DFT results

With DFT (PBEsol), we obtain for perovskite bismuth indate in No. 33 (uniaxial [010] strain of -1.6%) an atomic volume of 13.9 A^3/atom. Experimentally, unstrained BiInO3 (Pna21) has a volume of 13.99 Å³/atom (diffraction).

With DFT (PBEsol), we obtain for anatase titania an atomic volume of 11.3 A^3/atom. In experiments on it, the volume is 11.36 Å³/atom (diffraction).

With rev-vdW-DF2, we obtain for TaSn2PtSe8 in No. 156 an atomic volume of 24.0 A^3/atom.

With PBEsol+U, we obtain for Sr2ZrNbO6 in Fm-3m an atomic volume of 13.5 A^3/atom.